Computed values

DFT-r2SCAN run on BiMg2VO6 (Cmcm) finished: electronic permittivity = 3.73, lowest optical vibration at Γ = -26 cm⁻¹, highest vibration at Γ, with the longitudinal shift = 983 cm⁻¹
DFT-r2SCAN run on CdHf(CN2)3 (P-6c2) finished: electronic permittivity = 3.94, lowest optical vibration at Γ = 25 cm⁻¹, highest vibration at Γ, with the longitudinal shift = 2274 cm⁻¹
DFT-r2SCAN run on LuLiTe2 (R-3m) finished: electronic permittivity = 7.54
DFT-r2SCAN run on trigonal SbI3 finished: electronic permittivity = 6.78; vs experiment: electronic permittivity 5.3 (in the basal plane)
DFT-r2SCAN run on LaSBr (P-62m) finished: electronic permittivity = 5.97, lowest optical vibration at Γ = 62 cm⁻¹, highest vibration at Γ, with the longitudinal shift = 296 cm⁻¹, mean frequency of the polar vibrations = 111 cm⁻¹
DFT-PBEsol run on NaLi3(BF4)4 (P2/m) finished: electronic permittivity = 1.83, lowest optical vibration at Γ = -29 cm⁻¹, highest vibration at Γ, with the longitudinal shift = 1178 cm⁻¹
DFT-r2SCAN run on TlNa2As (Fm-3m) finished: electronic permittivity = 28.88, lowest optical vibration = -11 cm⁻¹, highest vibration at Γ, with the longitudinal shift = 174 cm⁻¹, mean Born charge of Tl = 3.47 e, largest principal refractive index = 5.37
DFT-r2SCAN run on In2O6C4 (C2/m) finished: electronic permittivity = 3.81
DFT-r2SCAN run on Ni2KS3 (R-3m) finished: electronic permittivity = 10.28, lowest optical vibration at Γ = 60 cm⁻¹, highest vibration at Γ, with the longitudinal shift = 382 cm⁻¹
DFT-r2SCAN run on Ga3IrTeS2 (Cm) finished: electronic permittivity = 11.87
DFT-r2SCAN run on K2Na2Se3S3 (P21) finished: electronic permittivity = 5.43
DFT-r2SCAN run on NaCoC4O4 (P-43m) finished: electronic permittivity = 2.19, lowest optical vibration at Γ = 3 cm⁻¹, highest vibration at Γ, with the longitudinal shift = 2045 cm⁻¹
DFT-r2SCAN run on YTeBr (Pmmn) finished: electronic permittivity = 5.38
DFT-r2SCAN run on Ba2WO5 (Pnma) finished: electronic permittivity = 4.22, lowest optical vibration at Γ = 34 cm⁻¹, highest vibration at Γ, with the longitudinal shift = 846 cm⁻¹, mean frequency of the polar vibrations = 35 cm⁻¹
DFT-r2SCAN run on K2NaBP2 (Ibam) finished: electronic permittivity = 7.04, lowest optical vibration at Γ = 84 cm⁻¹, highest vibration at Γ, with the longitudinal shift = 607 cm⁻¹
DFT-r2SCAN run on ZrRb2Br2Cl4 (I4/m) finished: electronic permittivity = 3.07
DFT-r2SCAN run on ferroselite (FeSe2) finished: electronic permittivity = 18.09, lowest optical vibration = 153 cm⁻¹, highest vibration at Γ, with the longitudinal shift = 353 cm⁻¹, largest principal refractive index = 4.51, mean Born charge of Fe = -4.05 e
DFT-r2SCAN run on CuInSi2As4 (I-4) finished: electronic permittivity = 13.42
DFT-r2SCAN run on MoTeO6 (P-1) finished: electronic permittivity = 5.46, lowest optical vibration = 83 cm⁻¹, highest vibration at Γ, with the longitudinal shift = 1031 cm⁻¹, largest principal refractive index = 2.43, largest principal Born charge of Mo = 8.42 e
DFT-r2SCAN run on InKTe2 (I4/mcm) finished: electronic permittivity = 6.87
DFT-r2SCAN run on AlCsS2 (C2/c) finished: electronic permittivity = 3.36
DFT-r2SCAN run on ordered Na0.5Li0.5NbO3 (Pc) finished: electronic permittivity = 4.78, lowest optical vibration at Γ = 96 cm⁻¹, highest vibration at Γ, with the longitudinal shift = 906 cm⁻¹, mean frequency of the polar vibrations = 184 cm⁻¹
DFT-r2SCAN run on AcNaO2 (R-3m) finished: electronic permittivity = 3.50, lowest optical vibration = 80 cm⁻¹, highest vibration at Γ, with the longitudinal shift = 483 cm⁻¹, frequency of Na in step with its own copies = 144 cm⁻¹
DFT-r2SCAN run on BaMg2Se2S (Cmc21) finished: electronic permittivity = 4.11, lowest optical vibration at Γ = 28 cm⁻¹, highest vibration at Γ, with the longitudinal shift = 381 cm⁻¹, mean frequency of the polar vibrations = 96 cm⁻¹
DFT-r2SCAN run on LaIO4 (Pc) finished: electronic permittivity = 4.44
DFT-r2SCAN run on WLiNa3O5 (P-1) finished: electronic permittivity = 3.21, lowest optical vibration at Γ = 76 cm⁻¹, highest vibration at Γ, with the longitudinal shift = 839 cm⁻¹, mean frequency of the polar vibrations = 241 cm⁻¹
DFT-r2SCAN run on ZnAgLaAsP (P3m1) finished: electronic permittivity = 15.11, lowest optical vibration at Γ = 64 cm⁻¹, highest vibration at Γ, with the longitudinal shift = 280 cm⁻¹
DFT-r2SCAN run on Ce2NaN3 (Immm) finished: electronic permittivity = 9.55, lowest optical vibration at Γ = 119 cm⁻¹, highest vibration at Γ, with the longitudinal shift = 542 cm⁻¹, mean frequency of the polar vibrations = 173 cm⁻¹
DFT-r2SCAN run on PbGeS3 (Cc) finished: electronic permittivity = 6.21
DFT-r2SCAN run on CuLuS2 (P21/c) finished: electronic permittivity = 8.58
DFT-r2SCAN run on Re12HgSr6O48 (P422) finished: electronic permittivity = 2.55, lowest optical vibration at Γ = 18 cm⁻¹, highest vibration at Γ, with the longitudinal shift = 1022 cm⁻¹
DFT-r2SCAN run on rhombohedral KIO3 finished: electronic permittivity = 3.41, lowest optical vibration at Γ = 86 cm⁻¹, highest vibration at Γ, with the longitudinal shift = 807 cm⁻¹, mean frequency of the polar vibrations = 98 cm⁻¹, ions' part of the static permittivity = 5.9